DFT results

PBE gives Cd₄AlVO₈ (#10) a calculated density of 6.492 g/cc, an average nearest-neighbour interatomic distance of 2.016 Å, a lattice parameter a of 5.513 Å, a lattice parameter b of 3.032 Å, a unit-cell edge length c of 10.03 Å and a lattice parameter β (conventional cell) of 91.04 deg.
PBEsol gives Ba3SrTaNbSe9 (P3m1) a calculated density of 5.388 g/cc, an average nearest-neighbour interatomic distance of 2.702 Å, a lattice parameter a of 7.169 Å, a unit-cell edge length c of 10.28 Å and an average distance from the Se site to its first coordination shell of 2.571 Å.
PBEsol predicts that HgCd3S2Se2 (P3m1) has a calculated density of 5.914 g/cc, an average nearest-neighbour interatomic distance of 2.571 Å, a lattice parameter a of 4.226 Å, a unit-cell edge length c of 13.79 Å and an average distance from the Cd site to its 4 nearest neighbors of 2.596 Å.
PBE+D3(BJ) gives Ti2S3Se (P3m1) a calculated density of 4.019 g/cc, an average nearest-neighbour interatomic distance of 2.429 Å, a lattice parameter a of 3.387 Å, a unit-cell edge length c of 11.27 Å and an average distance from the Ti site to its 6 nearest neighbors of 2.443 Å.
PBEsol gives fcc indium metal a calculated density of 7.499 g/cc, an average nearest-neighbour interatomic distance of 3.301 Å, a lattice parameter a of 4.668 Å and an average distance from the In site to its 12 nearest neighbors of 3.301 Å. When In (distorted ccp, I4/mmm) is measured, the density is 7.31 g/cm³.
PBEsol predicts that Ta₄V₂C₃N₃ (#189) has a calculated density of 12.23 g/cc, an average nearest-neighbour interatomic distance of 2.160 Å, a lattice parameter a of 5.035 Å, a unit-cell edge length c of 5.589 Å and an average distance from the V site to its 6 nearest neighbors of 2.143 Å.
PBEsol gives IrCoSi₂ (#4) a calculated density of 10.63 g/cc, an average nearest-neighbour interatomic distance of 2.356 Å, a lattice parameter a of 4.562 Å, a lattice parameter b of 4.595 Å, a unit-cell edge length c of 4.579 Å and a lattice parameter β (conventional cell) of 90.06 deg.
PBEsol predicts that VIr3 (Pm-3m) has a calculated density of 19.08 g/cc, an average nearest-neighbour interatomic distance of 2.683 Å, a lattice parameter a of 3.794 Å and an average distance from the V site to its 12 nearest neighbors of 2.683 Å. As measured, it has a = 3.81 Å (diffraction).
PBEsol gives GaAlS₃ (#8) a calculated density of 3.413 g/cc, an average nearest-neighbour interatomic distance of 2.293 Å, a lattice parameter a of 15.29 Å, a lattice parameter b of 3.611 Å, a unit-cell edge length c of 6.975 Å and a lattice parameter β (conventional cell) of 103.0 deg.
PBEsol predicts that Rb₂LiBiCl₆ (#123) has a calculated density of 3.295 g/cc, an average nearest-neighbour interatomic distance of 2.778 Å, a lattice parameter a of 5.299 Å, a unit-cell edge length c of 10.76 Å and an average distance from the Rb site to its 17 nearest neighbors of 3.918 Å.
PBEsol predicts that Li₄WO₄ (#87) has a calculated density of 4.964 g/cc, an average nearest-neighbour interatomic distance of 1.906 Å, a lattice parameter a of 7.681 Å, a unit-cell edge length c of 3.125 Å and an average distance from the W site to its 4 nearest neighbors of 1.922 Å.
rev-vdW-DF2 gives CrAlCl₆ (#146) a calculated density of 2.757 g/cc, an average nearest-neighbour interatomic distance of 2.331 Å, a lattice parameter a of 5.943 Å, a unit-cell edge length c of 17.23 Å and an average distance from the Al site to its 6 nearest neighbors of 2.330 Å.
PBE gives MnCoAl₂ (#123) a calculated density of 5.704 g/cc, an average nearest-neighbour interatomic distance of 2.513 Å, a lattice parameter a of 4.124 Å, a unit-cell edge length c of 2.872 Å and an average distance from the Co site to its 8 nearest neighbors of 2.513 Å.
PBEsol predicts that Rh2O3(II)-type aluminum(III) oxide has a calculated density of 4.044 g/cc, an average nearest-neighbour interatomic distance of 1.865 Å, a lattice parameter a of 7.030 Å, a lattice parameter b of 4.813 Å, a unit-cell edge length c of 4.949 Å and an average distance from the Al site to its 6 nearest neighbors of 1.930 Å. Experimentally, Al2O3 (α (corundum), R-3c) has a density of 3.97 g/cm³ (298 K).
PBEsol predicts that Ba₂BiTaO₆ (#148) (biaxial ε∥ = +1.6%, (101̄0) plane) (remark: doubtful: the cells may differ in a second way, such as a distortion that only some of them made, so their differences needn't come from the stated change) has a calculated density of 7.984 g/cc, an average nearest-neighbour interatomic distance of 2.176 Å and a lattice strain perpendicular to the (101̄0) planes of -2.229 %.
PBEsol predicts that Ca₂AsI (#166) has a calculated density of 3.916 g/cc, an average nearest-neighbour interatomic distance of 3.004 Å, a lattice parameter a of 4.334 Å, a unit-cell edge length c of 22.05 Å and an average distance from the Ca site to its 3 nearest neighbors of 2.887 Å. In experiments on it, a = 4.397 Å.
rev-vdW-DF2 predicts that ScGe₂SbS₅ (#156) has a calculated density of 4.079 g/cc, an average nearest-neighbour interatomic distance of 2.629 Å, a lattice parameter a of 3.808 Å, a unit-cell edge length c of 15.30 Å and an average distance from the S site to its first coordination shell of 2.705 Å.
PBE+D3(BJ) predicts that copper disulphide (CuS₂) (#194) has a calculated density of 4.074 g/cc, an average nearest-neighbour interatomic distance of 2.243 Å, a lattice parameter a of 3.657 Å, a unit-cell edge length c of 8.985 Å and a d_min(Cu–any atom) of 2.376 Å. When CuS2 (pyrite type, Pa-3) is measured, the density is 4.24 g/cm³.
PBEsol predicts that C14 Fe₂W (remark: doubtful) has a calculated density of 13.90 g/cc, an average nearest-neighbour interatomic distance of 2.417 Å, a lattice parameter a of 4.618 Å, a unit-cell edge length c of 7.648 Å and an average distance from the W site to its 16 nearest neighbors of 2.748 Å. Measurements on it find a = 4.736, c = 7.719 Å (C14, 298 K).
PBE gives ordered Ga₀.₅In₀.₅N (#26) a calculated density of 6.398 g/cc, an average nearest-neighbour interatomic distance of 2.023 Å, a lattice parameter a of 3.382 Å, a lattice parameter b of 5.915 Å, a unit-cell edge length c of 5.516 Å and an average distance from the In site to its 4 nearest neighbors of 2.173 Å.
r²SCAN+D3(BJ) predicts that AlB₇P₈ (#42) has a calculated density of 2.136 g/cc, an average nearest-neighbour interatomic distance of 1.880 Å, a lattice parameter a of 6.586 Å, a lattice parameter b of 14.50 Å, a unit-cell edge length c of 11.41 Å and an average distance from the P site to its first coordination shell of 1.876 Å.
PBE predicts that SbAgF₄ (#166) has a calculated density of 5.369 g/cc, an average nearest-neighbour interatomic distance of 2.324 Å, a lattice parameter a of 4.089 Å, a unit-cell edge length c of 19.58 Å and an average distance from the Sb site to its 8 nearest neighbors of 2.353 Å.
PBEsol predicts that EuAl₄ (#139) has a calculated density of 4.230 g/cc, an average nearest-neighbour interatomic distance of 2.712 Å, a lattice parameter a of 4.270 Å, a unit-cell edge length c of 11.19 Å and an average distance from the Eu site to its 16 nearest neighbors of 3.395 Å. Measurements on EuAl4 (I4/mmm) find a density of 3.997 g/cm³ (X-ray density) and a = 4.411, c = 11.204 Å (single crystal, 188 K, single-crystal X-ray diffraction).
rev-vdW-DF2 gives GaBNP (#156) a calculated density of 4.021 g/cc, an average nearest-neighbour interatomic distance of 1.947 Å, a lattice parameter a of 3.104 Å, a unit-cell edge length c of 12.42 Å and an average distance from the Ga site to its first coordination shell of 2.251 Å.
PBEsol gives ordered GeSe₀.₅S₀.₅ (#123) a calculated density of 5.242 g/cc, an average nearest-neighbour interatomic distance of 2.727 Å, a lattice parameter a of 3.859 Å, a unit-cell edge length c of 5.453 Å and an average distance from the Ge site to its 6 nearest neighbors of 2.728 Å.
PBEsol gives NaCu₃S₂ (#12) a calculated density of 4.837 g/cc, an average nearest-neighbour interatomic distance of 2.347 Å, a lattice parameter a of 14.32 Å, a lattice parameter b of 3.779 Å, a lattice parameter β (conventional cell) of 118.6 deg and an average distance from the Na site to its 17 nearest neighbors of 3.322 Å.
PBEsol gives KTiPBr₂ (#187) a calculated density of 3.328 g/cc, an average nearest-neighbour interatomic distance of 2.621 Å, a lattice parameter a of 4.162 Å, a unit-cell edge length c of 9.236 Å and an average distance from the Ti site to its 5 nearest neighbors of 2.470 Å.
PBE+D3(BJ) gives AuGaS₂ (#129) a calculated density of 7.823 g/cc, an average nearest-neighbour interatomic distance of 2.512 Å, a lattice parameter a of 3.642 Å, a unit-cell edge length c of 10.59 Å and an average distance from the S site to its 6 nearest neighbors of 2.602 Å.
PBEsol gives PtCoGeSi (#31) a calculated density of 10.66 g/cc, an average nearest-neighbour interatomic distance of 2.373 Å, a lattice parameter a of 3.467 Å, a lattice parameter b of 5.354 Å, a unit-cell edge length c of 5.952 Å and an average distance from the Co site to its 10 nearest neighbors of 2.594 Å.
PBEsol gives CuCoS₂ (#166) a calculated density of 5.912 g/cc, an average nearest-neighbour interatomic distance of 2.314 Å, a lattice parameter a of 3.298 Å, a unit-cell edge length c of 16.69 Å and an average distance from the Cu site to its 6 nearest neighbors of 2.456 Å.
PBEsol gives chalcopyrite lithium gallium ditelluride a calculated density of 4.693 g/cc, an average nearest-neighbour interatomic distance of 2.649 Å, a lattice parameter a of 6.318 Å, a unit-cell edge length c of 11.77 Å and an average distance from the Li site to its 4 nearest neighbors of 2.728 Å. Experimentally, it has a = 6.338, c = 11.701 Å (chalcopyrite, 300 K, powder XRD).
PBE gives InNiO₃ (#194) a calculated density of 6.426 g/cc, an average nearest-neighbour interatomic distance of 1.954 Å, a lattice parameter a of 3.374 Å, a unit-cell edge length c of 11.61 Å and an average distance from the Ni site to its 5 nearest neighbors of 1.918 Å.